Q: What does r²SCAN give for trigonal Sc₂Ni₁₂Si₇ (P3̄)?
A: The colour CIELAB (L*) is 76, the colour CIELAB (a*) is 0.00, the colour CIELAB (b*) is 6 and the colour CIELAB (C*) is 6.

Task: estimate the r²SCAN result for tetragonal Ti₈IrPd₃ (P4/mmm) (remark: metallic, and in good metals electrons carry most of the heat).
Answer: bulk over shear modulus 2.28, longitudinal sound speed 5.69 km/s, transverse sound speed 2.99 km/s, mean sound speed 3.35 km/s, Debye temperature 397 K and minimum lattice thermal conductivity 1.0 W/(m K)

Q: What does r2SCAN+rVV10 give for triclinic C₆H₅N₅ (P1̄)?
A: The mean Bader charge (C) is 0.80 e, the mean Bader charge (H) is 0.15 e and the mean Bader charge (N) is -1.10 e.

Q: What does r²SCAN give for orthorhombic DyPdGa (Pnma)?
A: The mean Bader charge (Dy) is 1.58 e, the mean Bader charge (Pd) is -1.32 e and the mean Bader charge (Ga) is -0.25 e.

Task: estimate the r2SCAN+U result for Bi12NiO20 (C2).
Answer: sizes of spin moments (with spin-orbit coupling, Ni) 1.92 μB and net spin moment (with spin-orbit coupling) 3.99 μB per formula unit

Task: estimate the r²SCAN result for rhombohedral Cs₂LaU₃O₁₂ (R3̄m).
Answer: plasma frequency 0.78 eV, rms Fermi velocity 1.04 ×10⁵ m/s, resistivity times mean free path 90.5 ×10⁻¹⁶ Ω m², lowest plasma frequency 0.77 eV, highest plasma frequency 0.80 eV and resistivity times mean free path along best axis 78.0 ×10⁻¹⁶ Ω m²

Q: What does r²SCAN give for trigonal NaPdTeO₆ (P3̄1c)?
A: The states at the Fermi level is 0.50 per eV per atom.

Task: estimate the r²SCAN result for C15 GdMg₂.
Answer: volume 26.5 Å³ per atom
Measurements on it find a volume of 26.27 Å³/atom (diffraction).

Q: What does r2SCAN+U shifted to the HSE06 gap give for triclinic Mn₃Fe₄V₆O₂₄ (P1̄)?
A: The theoretical onset above band gap is 0.13 eV, the onset of direct absorption at 10 per μm is 3.48 eV, the direct absorption at 589 nm is 0.00 per μm and the efficiency of an ideal solar cell 0.5 μm thick by direct absorption is 13.5 %.

Task: estimate the r2SCAN+rVV10 shifted to the HSE06 gap result for tetragonal KMgBi (P4/nmm).
Answer: refractive index at 589 nm (across c) 3.64 and refractive index at 589 nm (along c) 3.50

Task: estimate the r²SCAN result for orthorhombic La₂AgMnSe₅ (Cmcm).
Answer: field gradient Vzz (Mn) 1.98 ×10²¹ V/m², field gradient's asymmetry (Mn) 0.87, quadrupole coupling size (Mn) 15.8 MHz and highest NQR line (Mn) 4.27 MHz

Task: estimate the r2SCAN+rVV10 result for C8H16MnN6O8 (P21/c).
Answer: mean Bader charge (Mn) 1.61 e, mean Bader charge (C) 0.90 e, mean Bader charge (O) -1.28 e, mean Bader charge (N) -1.36 e and mean Bader charge (H) 0.60 e

Task: estimate the r²SCAN result for tetragonal Zr₂CuAs₄ (P4̄m2).
Answer: states at the Fermi level 0.20 per eV per atom

Q: What does r2SCAN+rVV10 give for rhombohedral CaLaTe₂ (R3̄m)?
A: The bulk modulus is 50 GPa.

Task: estimate the r2SCAN+rVV10 shifted to the HSE06 gap result for IrF5 (C2/c).
Answer: refractive index at long wavelengths 2.00, electronic permittivity 4.01, refractive index at 589 nm 2.00, birefringence at long wavelengths 0.141, birefringence at 589 nm 0.470 and onset of direct absorption at 1 per μm 1.82 eV

Task: estimate the r2SCAN+rVV10 result for cubic Ba₃SbO (Pm3̄m).
Answer: states at Fermi level with spin-orbit coupling 0.51 per eV per atom